r²SCANh gives rock-salt CoO in Fm3̄m, cubic (remark: in its own antiferromagnetic order) a net spin moment of 0.0 Bohr magnetons per atom. DFT (r2SCAN) predicts that half-Heusler TiPtSn in F-43m has a volume per atom of 20 Å³ per atom. As measured, it has a volume of 19.48 Å³/atom (diffraction). r²SCAN+D3 gives TaCl3 in C2/m a calculated Eg^dir of 0.62 eV. revTPSS gives T′-phase Nd₂CuO₄ a volume per atom of 14 Å³ per atom. Experiment gives it a volume of 13.45 Å³/atom (20 K, diffraction).